orthorhombic tridymite (SiO2) (space group C2221, No. 20), (110) facet, 4.4-Å-thick slab | PBE+D4 | E_vac − E_VBM: 8.5 eV [experiment: SiO2 (amorphous): ionisation energy = 9.4 eV]
alpha-SnO (space group P4/nmm, No. 129), 2D form, N = 2 layers | PBE+D3 | electron affinity (EA): 3.5 eV [experiment: SnO (P4/nmm): electron affinity = 3.8 eV (printed film about 4 nm thick, UPS)]
hexagonal MnB2 (space group P6/mmm, No. 191) | HSEsol (remark: not the ground state) | highest spin magnetic moment among all atomic sites: 2.982 μ_B [experiment: ordered moment = 2.6 μB (for Mn, 77 K)]
Li2ScInO4 (space group I-4m2), (100) surface, 8.5 Å film | DFT (PBEsol) | surface energy per unit area: 0.9 J m-2
RuNbO4 (space group Cmmm) | DFT (PBE) | mean density of states in a window of roughly ±0.4 eV centred on EF: 0.649 states/eV per atom
ZrP2 (space group Pnma), (010) surface, 7.0 Å film | optB88-vdW | calculated E_gap: 0.0 eV
orthorhombic HfPtSi (space group Pnma, No. 62) | MACE-MPA-0 (machine-learned potential) | volume: 16 Å^3/atom [experiment: volume = 15.91 Å³/atom (diffraction)]
monoclinic ZrTiSn2Se8 (space group P2/m, No. 10) | WC+SOC | calculated E_gap: 0.0 eV
L12 Pt3Ga | vdW-DF-C09 | calculated E_gap: 0.0 eV
hexagonal BN (space group P-6m2, No. 187), 2D form, N = 2 layers | r2SCAN+rVV10 | cleavage energy: 0.4 J m-2
monoclinic In3GaN4 (space group Cm, No. 8), (010) facet, 5.2-Å-thick slab | optB88-vdW | E_vac − E_VBM: 5.3 eV
rhombohedral BaNb3O6 (space group R3m, No. 160) | DFT (PBEsol) (remark: doubtful: this method may have relaxed the cell to another structure than the given one) | volume: 12 Å^3/atom [experiment: volume = 13.19 Å³/atom (diffraction)]